PBE+D3(BJ) gives a two-dimensional (2D) nanosheet of CdCl2-type NiCl2 [R-3m] (1L) a largest spin moment on one atom of 1.474 μB.

LDA gives HfVS4 [Pc] a largest spin moment on one atom of 1.147 μB.

AM05 predicts that HfVO4 [I-4m2] has a largest spin moment on one atom of 0.993 μB.

rev-vdW-DF2 gives InCrO2Cl2 [Pmm2] a largest spin moment on one atom of 2.842 μB.

PBE gives a neutral nitrogen vacancy defect (Vac_N) (next to 1 Si) in ZnSiN2 [P3m1] (periodic cell with 36 atoms) a largest spin moment on one atom of 0.091 μB.

r2SCAN+D3(BJ) predicts that a neutral germanium vacancy defect (Vac_Ge) in stannite Cu2CdGeSe4 [I-42m] (periodic cell with 32 atoms) has a largest spin moment on one atom of 0.003 μB.

AM05+U predicts that CCTO (CaCu3Ti4O12) has a largest spin moment on one atom of 0.628 μB. When it is measured, the ordered moment is 1 μB (perovskite-like, powder, for Cu, neutron diffraction).

r2SCAN predicts that a neutral silicon vacancy defect (Vac_Si) (next to 3 N and 1 O) in BaSi6N8O [Imm2] (periodic cell with 32 atoms) (remark: doubtful: two programs disagree under PBEsol) has a largest spin moment on one atom of 0.705 μB.

PBEsol gives the (110) facet of orthorhombic CrVO4 [Cmcm] (4.6 Å thin film) a largest spin moment on one atom of 2.207 μB.

r2SCAN predicts that a bromine dopant on a sulfur site (Br_S) in WMoSTe3 [P3m1] (+2.4% biaxial strain in the (0001) plane (indexed on the ordered cell), 1 in 4) has a largest spin moment on one atom of 0.577 μB.

vdW-DF-cx predicts that CrBO3 [R-3c] has a largest spin moment on one atom of 2.837 μB.

PBE gives the (110) facet of VNiSi [F-43m] (5.7 Å thin film) a largest spin moment on one atom of 0.813 μB.

PBEsol gives a neutral niobium vacancy defect (Vac_Nb) in TaNbO5 [P2/m] (periodic cell with 28 atoms) (remark: doubtful) a largest spin moment on one atom of 1.200 μB.

PBEsol gives a molybdenum dopant on a tantalum site (Mo_Ta) in zircon-type BTaO4 (1 of 6 replaced) (remark: doubtful) a largest spin moment on one atom of 0.766 μB.

mBJ gives HfTi2VO8 [Cm] a largest spin moment on one atom of 0.900 μB.

LDA predicts that the (11-20) facet of MnZnS2 [P3m1] (7.7 Å thin film) (remark: not the ground state) has a largest spin moment on one atom of 4.752 μB.

PBE gives the (100) facet of CdMnTe2 [Pmn2_1] (6.9 Å thin film) (remark: not the ground state) a largest spin moment on one atom of 4.204 μB.

rev-vdW-DF2 gives a two-dimensional (2D) nanosheet of MnP2GeSe6 [C2] (2 monolayers) a largest spin moment on one atom of 4.169 μB.

PBEsol gives calcite-type NiCO3 a largest spin moment on one atom of 1.509 μB. As measured, it has an ordered moment of 1.9 μB (for Ni, at 4.5 K, by neutron diffraction, on a powder).

PBEsol gives Ir substituting for Ta in MgTa2O6 [P42/mnm] (1 in 8) (remark: doubtful) a largest spin moment on one atom of 1.053 μB.

r2SCAN predicts that a carbon dopant on a nitrogen site (C_N) (next to 3 Al and 1 Sc) in ScAl2N3 [P6_3mc] (doped with 4.17% carbon) (remark: doubtful) has a largest spin moment on one atom of 0.429 μB.

r2SCAN predicts that zircon-type ErVO4 has a largest spin moment on one atom of 2.946 μB.

PBE predicts that a neutral lithium vacancy defect (Vac_Li) in a sheet of LiOH (periodic cell with 24 atoms) (remark: doubtful) has a largest spin moment on one atom of 0.396 μB.

PBE gives a bromine dopant on a sulfur site (Br_S) in a sheet of MoS2 (1 of 24 replaced) a largest spin moment on one atom of 0.216 μB.